Simulation summary

BaPdAgCd (R3m), fixed BaPdAgIn cell | HSE | density of states within about 0.2 eV of the Fermi level: 0.409 states/eV per atom | mean Fermi velocity: 6.439 10⁵ m/s
ScGaAlN3 (Imm2) | LMBJ | hole mass (harmonic mean over directions): 0.602 m_e
SiSe2 (Cc) | GGA-PBEsol (remark: without LO-TO splitting) | highest zone-center phonon: 453 cm⁻¹; vs experimental value: SiSe2 (bulk chain structure of edge-sharing tetrahedra, Ibam): highest zone-centre phonon 515 cm⁻¹ (Raman)
YMg2SbO6 (R3), fixed YCd2SbO6 cell | GGA-PBEsol | calculated band gap: 2.71 eV
Fe3CoB2 (Fmm2) | GGA-PBEsol | energy of mixing from Fe2B and Co2B in the I4/mcm structure: -9.733 meV/atom | Poisson's ratio (Hill average): 0.262 | longitudinal speed of sound in a polycrystal: 7.739 km/s | transverse speed of sound in a polycrystal: 4.396 km/s | elastic Debye temperature: 711.5 K
ZrMo3CN3 (P3m1) | r²SCAN | formation energy: -0.64 eV per atom
BaNbAuAs2 (I-4m2) | GGA-PBEsol | bulk modulus: 68 GPa
YLa (P-3m1) | r²SCAN | density: 5.292 g/cm³ | mean distance to the nearest neighbour: 3.594 Å | lattice constant a: 3.729 Å | lattice constant c: 11.87 Å | mean distance from the Y site to its 12 nearest neighbours: 3.662 Å
LaAgTe (P4/nmm), +0.75% uniaxial strain along [100] | GGA-PBEsol (remark: without LO-TO splitting) | highest zone-center phonon: 147 cm⁻¹
CdZn2SeTe2 (P2), +1.2% [010] uniaxial strain | DD-PBE0 | calculated band gap: 0.68 eV
Ba5Sb2OTe (P4/mmm) | N12 | lowest optical phonon at the zone centre (negative if imaginary): -47.51 cm⁻¹
Au2B (P63/mmc), fixed Pt2B cell | GGA-PBEsol | resistivity times mean free path, ρλ (along c): 7.683 10⁻¹⁶ Ω m²
Sn2CGe (P63mc) | r²SCAN | lowest optical phonon at the zone centre (negative if imaginary): 39.78 cm⁻¹
WPd4 (I4/m) | r²SCAN | resistivity from phonons at 300 K (in the basal plane): 29.17 μΩ cm | resistivity from phonons at 300 K (along c): 22.25 μΩ cm | electron-phonon coupling constant λ: 0.343 | electrons' mean free path at 300 K: 5.332 nm
CaAu2Si2 (I4/mmm) | optPBE-vdW | volume: 19.5 Å³ per atom; vs experimental value: volume 18.70 Å³/atom (diffraction)
ZnCuSn2P3Sb (P1) | PET-OMAD-S (machine-learned potential) | volume: 23.2 Å³ per atom